| formula | symmetry | case | method | remark | result | expt. |
|---|---|---|---|---|---|---|
| MoNb3C2N2 | P3m1 | - | r2SCAN+SOC | - | ΔHf -0.7 eV per atom | - |
| AgNi2AlO4 | #121 | (110) biaxial strain, ε = -1.2% | PBEsol+DMFT | - | largest long-lived d-shell local moment in the paramagnetic state 1.907 Bohr magnetons; largest instantaneous d-shell moment m_inst 1.936 Bohr magnetons | - |
| CsNaZnS2 | #15 | - | LDA | doubtful: it includes the strain energy of another functional's geometry | ΔHf -1.1 eV per atom | - |
| MoN | #194 | uniaxial [0001] strain of +1.5% | HSE12 | - | near-Fermi-level density of states (DOS, window half-width ≈ 0.2 eV) 0.249 states/eV per atom; strain-induced change in total energy 4.630 meV/atom; uniaxial normal stress (compression negative) 10.27 GPa | - |
| NbAl3 | Pm-3m | - | HSE06 | - | volume 16 A^3/atom | - |
| AuAg2In | #47 | - | PET-MAD-S 1.6 (machine-learned potential) | - | ΔHf -0.1 eV per atom | - |
| KSiH3 | P21/m | - | r2SCAN | - | average electron effective mass 0.72 m_e | - |
| LaRuSn3 | #107 | - | revTPSS | - | near-Fermi-level density of states (DOS, window half-width ≈ 0.2 eV) 0.397 states/eV per atom | - |
| BaPbSe2 | #194 | - | SG4 | - | frequency of the lowest Γ-point optical mode (negative values denote imaginary frequencies) 32.03 cm-1 | - |
| Pb3ZnSn2Te6 | Amm2 | on the lattice of Pb3CdSn2Te6 | r2SCAN+SOC | - | calculated band gap Eg 0.0 eV | - |
| ZnHg3S4 | P-43m | - | LAK | doubtful: it includes the strain energy of another functional's geometry | enthalpy of mixing ΔH_mix from the F-43m end members ZnS and HgS 13.34 meV/atom | - |
| MoW2Co | #40 | - | SevenNet-0 (machine-learned potential) | - | volume 15 A^3/atom | - |
| SrNiAgGa | #160 | cell parameters taken from SrNiCuGa | HSE06 | - | calculated band gap Eg 0.0 eV | - |
| Zn2NH | R-3m | - | PET-OMAD-S (machine-learned potential) | - | frequency of the lowest Γ-point optical mode (negative values denote imaginary frequencies) -391.7 cm-1 | - |
| Ag2In2GeO6 | #12 | - | HSE06 | - | volume 15 A^3/atom | - |
| CaYNi2 | #123 | - | SG4 | - | near-Fermi-level density of states (DOS, window half-width ≈ 0.2 eV) 0.567 states/eV per atom; average band velocity magnitude at EF 4.763 10⁵ m/s | - |
| rhombohedral KNbO3 | - | - | MACE-MPA-0 (machine-learned potential) | - | volume 14 A^3/atom | KNbO3 (P4mm): volume = 12.98 Å³/atom (diffraction) |
| ZnSeSC2O6F6 | R3 | - | SevenNet-0+D3(BJ) (machine-learned potential) | - | ΔHf -1.3 eV per atom | - |
| NbV5 | #65 | - | PBEsol | - | unit-cell parameter a 4.267 Å; unit-cell parameter b 12.85 Å; lattice parameter c 3.011 Å; mass per unit volume 6.995 g/cm³; average distance from each atom to its closest neighbor 2.531 Å | - |
| Sc4Zr2Al2ON | #139 | - | PET-OMat-S (machine-learned potential) | - | G_Hill 66.35 GPa; Young's modulus (Voigt–Reuss–Hill average) 166.6 GPa; second-order elastic constant C11 210.9 GPa; second-order elastic constant C12 49.84 GPa; second-order elastic constant C13 72.16 GPa; second-order elastic constant C33 211.3 GPa | - |
| MgCd2HgTe4 | P2/m | - | rVV10 | - | near-Fermi-level density of states (DOS, window half-width ≈ 0.2 eV) 0.410 states/eV per atom | - |
| Ga3AlAsN3 | #6 | - | HISS | - | volume 13 A^3/atom | - |
| Ga2AlN2As | #156 | cell parameters taken from Ga2AlN2P | PBEsol | - | near-Fermi-level density of states (DOS, window half-width ≈ 0.4 eV) 0.135 states/eV per atom | - |
| PdAgN2 | #166 | - | HSE06 | - | near-Fermi-level density of states (DOS, window half-width ≈ 0.2 eV) 0.705 states/eV per atom; average band velocity magnitude at EF 2.936 10⁵ m/s; second-order elastic constant C11 136.3 GPa; second-order elastic constant C12 212.7 GPa; second-order elastic constant C13 124.2 GPa; second-order elastic constant C33 350.2 GPa | - |
| Ruddlesden–Popper Sr3Ti2O7 | I4/mmm | -1.6% biaxial strain in the (001) plane | r2SCAN | - | out-of-plane strain normal to (001) 1.107 % | - |
| LiHfIrGe | #216 | - | MS2 | - | volume 15 A^3/atom | - |
| C4Ge3Si3 | #44 | - | PBEsol | - | ΔHf 0.4 eV per atom | - |
| Sr3Ca3GeS8 | #166 | - | r2SCAN+rVV10 | - | average electron effective mass 0.35 m_e | - |
| Ag2Al | #11 | - | PET-OMAD-S (machine-learned potential) | - | frequency of the lowest Γ-point optical mode (negative values denote imaginary frequencies) 74.59 cm-1 | - |
| RhSn2 | #140 | - | PET-OMAD-S (machine-learned potential) | without LO-TO splitting | maximum zone-center phonon frequency (no LO-TO splitting) 220 cm-1 | - |
| AgZn2AlSe3S | Cm | - | PBEsol | doubtful | mean clamped-ion dielectric constant 7.176; directionally averaged long-wavelength refractive index 2.679 | - |
| TiCuZnAl | #47 | - | LDA | - | ΔHf -0.3 eV per atom | - |